DFT results

Calculations on RuAl2N3 [Pmmn] with DFT-PBEsol yield a density ρ of 6.212 g/cm3, an average nearest-neighbor distance of 2.009 Å, a lattice parameter along the a axis of 2.868 Å, a b of 4.150 Å, a length of lattice vector c of 8.850 Å and an avg. NN distance at the Ru site (6 neighbors) of 2.152 Å.

Calculations on HfSn3Se8 [P-4m2] with DFT-PBE (remark: doubtful: the average over energy may be far from the value at the Fermi level itself, and can even change the other way) yield a DOS near E$_F$ (about ±0.4 eV) of 0.255 states/eV per atom.

With DFT-PBEsol, we obtain for Si5C4Ge [R3m] (at 5 GPa) a lattice parameter along the a axis of 3.014 Å, a length of lattice vector c of 45.57 Å, a density ρ of 3.629 g/cm3 and an average nearest-neighbor distance of 1.917 Å.

Calculations on SnPb$_5$C$_4$Ge$_2$ [#156] (under 0.5 GPa pressure) with DFT-PBEsol yield a volume strain ε$_V$ of -0.725 %.

With DFT-r2SCAN, we obtain for ordered GaP$_{0.2}$As$_{0.8}$ [#160] a direction-averaged hole mass m$_h$ (harmonic mean) of 0.147 mₑ.

Calculations on MnPbO$_3$ [#161] with DFT-PBEsol (remark: not the ground state) yield an E$_f$ of -1.5 eV/atom.

Calculations on Ni$_2$AgSn [#225] with DFT-PBEsol yield a cell volume per atom of 14 Å³ per atom.

With DFT-PBEsol, we obtain for TiSe [#62] a DOS near E$_F$ (about ±0.2 eV) of 0.540 states/eV per atom.

With DFT-PBEsol, we obtain for PbZnSSe [#156] (+3% strain along the [0001] axis, no transverse cell relaxation) a calculated bandgap energy of 0.5 eV.

Calculations on CuCl2 [P4/mmm] with r²SCAN+D4 yield a ⟨v$_F$⟩ of 4.706 10⁵ m/s.

Calculations on AlN [#187] with DFT-PBEsol yield an energy relative to the rock-salt phase of 664.3 meV/atom.

With PET-OMat-S (machine-learned potential), we obtain for anatase TiO$_2$ ([001] axis strained uniaxially by -0.75%) an E(ε) − E(0) of 0.235 meV/atom and an applied uniaxial stress (σ > 0 for tension) of -0.859 GPa.

With PET-OMAD-S (machine-learned potential), we obtain for Sc$_2$AlGa$_3$N$_6$ [#8] (under 3 GPa pressure) a cell volume per atom of 10 Å³ per atom.

Calculations on a 2D sheet of Mg$_2$SnBr$_6$ (+1.6% in-plane biaxial strain) with HSE03 yield a calculated bandgap energy of 3.5 eV.

With DFT-PBE, we obtain for Nb5O12 [C2] (+0.8% biaxial strain in the (100) plane) (remark: doubtful: the average over energy may be far from the value at the Fermi level itself, and can even change the other way) a DOS near E$_F$ (about ±0.4 eV) of 0.264 states/eV per atom.

Calculations on NiFe [#12] (under biaxial strain of +1.5% in the (001) plane, other dimensions fixed) with DFT-PBEsol yield a net spin moment of 1.6 Bohr magnetons per atom. When unstrained Fe0.5Ni0.5 (alloy, Fm-3m) is measured, the saturation moment per atom is 1.65 μB (magnetisation).

With MACE-MPA-0 (machine-learned potential), we obtain for ordered W$_{0.2}$Mo$_{0.8}$ [#69] (+2% isotropic strain within the (001) plane) a cell volume per atom of 16 Å³ per atom.

With DFT-PBE, we obtain for ZrTaC$_2$ [#10] a density ρ of 10.23 g/cm3, an average nearest-neighbor distance of 2.268 Å, a lattice parameter along the a axis of 5.617 Å, a b of 3.238 Å, a length of lattice vector c of 7.928 Å and a lattice parameter β (conventional cell) of 90.13 °.

With AM05, we obtain for T2-V$_5$B$_2$Si a cell volume per atom of 11 Å³ per atom. Experimentally, V5B2Si (I4/mcm) has a volume of 11.38 Å³/atom (diffraction).

With MACE-MPA-0 (machine-learned potential), we obtain for LaSbIn2O6 [R32] a cell volume per atom of 14 Å³ per atom.

Calculations on full-Heusler MnPd$_2$Sb with DFT-r2SCAN yield an elastic stiffness coefficient c$_{12}$ of 130.3 GPa, an elastic stiffness coefficient c$_{44}$ of 51.04 GPa, a largest atomic spin magnetic moment of 4.130 μ_B and a Hill-averaged Poisson ratio of 0.441. Experiment gives it an ordered moment of 4.4 μB (for Mn, magnetic and neutron diffraction study).

Calculations on CuIr [P-6m2] with DFT-PBEsol yield an E$_f$ of 0.1 eV/atom.

With PBE+U, we obtain for Cu$_2$CrMnO$_4$ [#15] an E$_f$ of -1.5 eV/atom.

Calculations on HfZr$_2$SnO$_8$ [#21] with DFT-r2SCAN yield a m$_e$* of 1.03 mₑ.

Calculations on TiAs [Fm-3m] (-4.5% biaxial strain in the (001) plane) with optB88-vdW yield a DOS near E$_F$ (about ±0.2 eV) of 0.745 states/eV per atom, a ⟨v$_F$⟩ of 4.532 10⁵ m/s, an E(ε) − E(0) of 77.63 meV/atom and a mean in-plane stress σ$_∥$ (positive = tensile) of -17.64 GPa.

Calculations on SbGa2As3 [Imm2] with DFT-PBE yield an E$_f$ of -0.1 eV/atom.

With DFT-r2SCAN, we obtain for Fe3AlSi [Pm-3m] (remark: doubtful: it includes the strain energy of another functional's geometry) an E$_f$ of 0.6 eV/atom.

With AM05+U, we obtain for Cu$_2$InGaO$_4$ [#164] a cell volume per atom of 12 Å³ per atom.

Calculations on ordered Zn$_{0.75}$Hg$_{0.25}$Se [#6] with DFT-PBE yield a m$_e$* of 0.07 mₑ.

With DFT-PBEsol, we obtain for Ta$_3$N$_5$ [#63] (-2% isotropic strain within the (001) plane) a m$_e$* of 0.35 mₑ.

Calculations on μ-Nb$_6$Co$_7$ [#166] (+1% isotropic strain within the (0001) plane) with DFT-PBEsol yield a net spin moment of 0.1 Bohr magnetons per atom.

Calculations on Nb$_5$CN$_4$ [#187] with DFT-PBEsol yield a lattice parameter along the a axis of 2.952 Å, a length of lattice vector c of 14.25 Å, a density ρ of 8.224 g/cm3, an average nearest-neighbor distance of 2.209 Å, a distance from nitrogen to the closest atom in its first coordination shell of 2.198 Å and a maximum first-shell N–neighbour separation r$_{max}$ of 2.252 Å.